Calculated properties

Within hybrid DFT (HSE06), chalcopyrite AgInSe2 (space group I-42d) is found to have a calculated bandgap of 0.9 eV. In experiments on it, the band gap is 1.24 eV (chalcopyrite).
Within hybrid DFT (HSE06), Sn2OF5 (space group C2/m) is found to have a calculated bandgap of 3.5 eV.
Within HSEsol, CuCd2GaTe4 (space group I-42m) is found to have a calculated bandgap of 1.3 eV.
Within DD-RSH-CAM with spin-orbit coupling, LuAlO3 (space group Pnma) is found to have a calculated bandgap of 9.1 eV.
Within hybrid DFT (HSE06), ordered Mg0.2Zn0.8O (space group Cmc21) is found to have a calculated bandgap of 3.0 eV. In the lab, Mg0.2Zn0.8O (alloy, wurtzite, P63mc) shows an optical gap of 3.75 eV (film, 300 K, nominal composition, Mg fraction 0.1725 by EDX, Tauc plot of absorption).
Within hybrid DFT (HSE06), FeAsSe (space group P21/c) is found to have a calculated bandgap of 1.7 eV. Measurements on it find a band gap of 0.6 eV (Arrhenius slope of resistivity).
AgZn2AlO4 (space group I-42m) was studied in DD-r2SCANH with spin-orbit coupling, where its calculated bandgap equals 2.8 eV.
CdInGaTe4 (space group I-4) was studied in DFT (r2SCAN), where its calculated bandgap equals 1.5 eV.
Within hybrid DFT (HSE06), AgBC4N4 (space group P-43m) is found to have a calculated bandgap of 6.1 eV.
RbP3O8 (space group Pc) was studied in hybrid DFT (HSE06), where its calculated bandgap equals 6.9 eV.
Within DFT (r2SCAN), Sc3Ag4Al4 (space group Immm) is found to have a calculated bandgap of 0.0 eV.
Cs16OF15 (space group R-3m) was studied in hybrid DFT (HSE06), where its calculated bandgap equals 3.5 eV.
Within hybrid DFT (HSE06), Sn6SiO8 (space group P21) is found to have a calculated bandgap of 2.6 eV.
Within hybrid DFT (HSE06), Y6AgS4 (space group Cmcm) is found to have a calculated bandgap of 0.0 eV.
Sr16Ge15MoO48 (space group Fm-3m) was studied in r2SCANh, where its calculated bandgap equals 0.3 eV.
Mg7Al16SnGe8N32 (space group I-42m) was studied in r2SCANh, where its calculated bandgap equals 1.1 eV.
Ti4N3 (space group Cmmm) was studied in DFT (r2SCAN), where its calculated bandgap equals 0.0 eV.
Hf2Ta2Al3 (space group P6/mmm) was studied in DFT (r2SCAN), where its calculated bandgap equals 0.0 eV.
Within hybrid DFT (HSE06), Ca2ZnP2 (space group Cmc21) is found to have a calculated bandgap of 1.7 eV.
Dy6WO12 (space group R-3) was studied in hybrid DFT (HSE06) (remark: 4f levels left out), where its calculated bandgap equals 4.5 eV.
HgSi29N40 (space group Pm) was studied in hybrid DFT (HSE06), where its calculated bandgap equals 1.1 eV.
Within DD-RSH-CAM with spin-orbit coupling, MgCdZn2S4 (space group Pc) is found to have a calculated bandgap of 4.0 eV.
Within DFT (r2SCAN), alpha-ZrSi is found to have a calculated bandgap of 0.0 eV. As measured, it has a band gap of 0 eV (B27, metallic, no gap).
Within hybrid DFT (HSE06), baddeleyite-type TaON is found to have a calculated bandgap of 3.1 eV. In experiments on TaON (P21/c), the band gap is 2.25 eV (powder, optical).